formula, space group, system, lab value, functional, average volume per atom [A^3/atom]
NbSn3S2Se6, P2/m, -, -, r2SCAN+rVV10, 25
C4H9NO4Se, Pc, at 3 GPa, -, r2SCAN+D3(BJ), 9
GaNiCo2, P4/mmm, moments aligned in the same direction, -, LDA, 11
Bi2Cr2Ra, I4/mmm, -, -, PBEsol, 28
Ti8MoWRh6, I4/mmm, -, -, MACE-MPA-0 (machine-learned potential), 15
Ca3Mg2Cu2P4, P-3m1, -, -, MACE-MPA-0+D3(BJ) (machine-learned potential), 19
orthorhombic molybdic anhydride, -, (100)-plane biaxial strain: +1.6%, "unstrained MoO3 (Pnma): volume = 12.68 Å³/atom (293 K, diffraction)", rev-vdW-DF2, 13
caesium uranate, I4/mmm, -, -, optB88-vdW, 21
GaAlAg2SSe3, P1, -, -, PBEsol, 23
AsTe, Fm-3m, uniaxially strained by +0.5% along [001], -, PBEsol, 25
As4SO7, P-1, -, -, r2SCAN+D3(BJ), 16
NiPtRhOs, Pmmm, -, -, PBEsol, 13
dipotassium hexabromoplatinate, P4/mnc, -, K2PtBr6 (Fm-3m): volume = 30.80 Å³/atom (diffraction), PBEsol, 30
CuAuInAlTe4, I-4, -1.6% biaxial strain in the (110) plane, -, optPBE-vdW, 31
Ni4TiZrHfAs3P, Pm, -, -, PBEsol, 15
ZnNiAs, F-43m, -, -, PBEsol, 15
PbInZn4Si2As8, Amm2, uniaxially strained by -1% along [010], -, GAM, 25
SnPb3S2Se2, Pmm2, uniaxially strained by +1.5% along [100], -, PET-OMAD-S (machine-learned potential), 27
In3S4, C2/m, -, In3S4 (Fd-3m): volume = 22.02 Å³/atom (diffraction), PET-OMat-S (machine-learned potential), 24
Ti6CoPt, I4/mmm, -1% biaxial strain in the (001) plane, -, MACE-MPA-0 (machine-learned potential), 16
InPtSi, P4/nmm, uniaxially strained by -0.75% along [110], -, r2SCAN, 19
AlIr2Nb, Fm-3m, -, -, PBEsol, 15
NiCoMo2Si2, F-43m, -, -, PET-OMat-S (machine-learned potential), 14
Sn8Ir, P-62m, -, -, vdW-DF2, 31